Calculated properties

According to r2SCAN+U, Cu$_{2}$HfMgO$_{4}$ (Pnnm) (temperature: 300) has a largest principal value of the r2SCAN+U BTE lattice thermal conductivity tensor at 300 K of 9.05 W m⁻¹ K⁻¹, an average lattice thermal conductivity of the isotopically pure crystal at 300 K (BTE, r2SCAN+U) of 7.33 W m⁻¹ K⁻¹, a r2SCAN+U BTE 4ph share of heat-carrying phonon scattering at T = 300 K of 20.7 %, a mean free path at which the normalized cumulative κ$_{ph}$ reaches 0.5 at 300 K in r²SCAN+U BTE calculations of 30.8 nm, a r2SCAN+U phonon thermal conductivity in the a direction at 300 K from Boltzmann transport theory of 6.47 W m⁻¹ K⁻¹ and a b-axis κ$_{L}$ at 300 K from the phonon BTE with r2SCAN+U of 6.13 W m⁻¹ K⁻¹.

According to r2SCAN meta-GGA, BiKO$_{6}$Ti$_{2}$ (Pma2) has a magnetization M of 0.0 μB per atom.

According to r2SCAN meta-GGA, Sc4SeS3 (Pm-3m) has a formation energy of -2.0 eV atom⁻¹.

At the HSE06 hybrid DFT level, AgO$_{3}$V (R3c) shows a calculated band gap E$_{g}$ of 2.9 eV.

At the HSE06 hybrid DFT level, C$_{9}$CaN$_{18}$Na$_{12}$Sr$_{2}$ (P$\bar{3}$m1) shows a calculated band gap E$_{g}$ of 4.2 eV.

According to r2SCAN meta-GGA, CoMn$_{4}$Pd$_{3}$ (Im$\bar{3}$m) has a formation energy of -0.4 eV atom⁻¹.

At the r2SCAN meta-GGA level, MnCu5AgBe3 (P4mm) shows a mass per unit volume of 7.66 g cm⁻³, a cohesive energy of 3.72 eV atom⁻¹ and an electronic DOS g(E$_{F}$) of 0.291 per eV per atom.

At the r2SCAN meta-GGA level, As$_{3}$Sc$_{4}$Se (Pm$\bar{3}$m) shows a formation energy of -1.7 eV atom⁻¹.

According to r2SCAN, at 300 K with vibrations, AlLaO$_{6}$Te (P$\bar{6}$c2) has an equilibrium volume at 300 K (r2SCAN + phonons) of 13.04 Å^3/atom.

At the r2SCAN+U level, Cu2Ta4O11 (C2/c) (temperature: 300) shows a largest principal value of the r2SCAN+U BTE lattice thermal conductivity tensor at 300 K of 2.88 W m⁻¹ K⁻¹, an average lattice thermal conductivity of the isotopically pure crystal at 300 K (BTE, r2SCAN+U) of 2.18 W m⁻¹ K⁻¹, a r2SCAN+U BTE 4ph share of heat-carrying phonon scattering at T = 300 K of 17.0 %, a mean free path at which the normalized cumulative κ$_{ph}$ reaches 0.5 at 300 K in r²SCAN+U BTE calculations of 4.5 nm, a r2SCAN+U phonon thermal conductivity in the a direction at 300 K from Boltzmann transport theory of 1.96 W m⁻¹ K⁻¹ and a b-axis κ$_{L}$ at 300 K from the phonon BTE with r2SCAN+U of 1.73 W m⁻¹ K⁻¹.

According to HSE06 hybrid DFT, Ca$_{3}$HfO$_{9}$Si$_{2}$ (P2$_{1}$/c) has a calculated direct band gap of 6.61 eV.

At the HSE06 hybrid DFT level, Mn3InO6 (Ia-3) shows a calculated band gap E$_{g}$ of 2.7 eV.

According to r2SCAN meta-GGA, BeNi$_{3}$Zn$_{2}$ (P4/mmm) has a magnetization M of 0.0 μB per atom.

According to r2SCAN meta-GGA, AsCu$_{3}$S$_{4}$ (Pmn2$_{1}$) has a bulk modulus B of 82 GPa.

According to first-order quasi-harmonic phonons in HSE06 (with r2SCAN's k-mesh correction), AlSb (F$\bar{4}$3m) has a V(300 K) from first-order QHA with HSE06 of 29.58 Å^3/atom and a fraction of the positive expansion contribution compensated by NTE modes (mode Grüneisen parameter γ$_{i}$ < 0) at 300 K, calculated with HSE06 of 30 %. In experiments on it, the volume is 28.86 Å³/atom (diffraction).

According to r2SCAN meta-GGA, As$_{8}$Mg$_{2}$Si$_{5}$ (P$\bar{4}$) has a bulk modulus B of 58 GPa.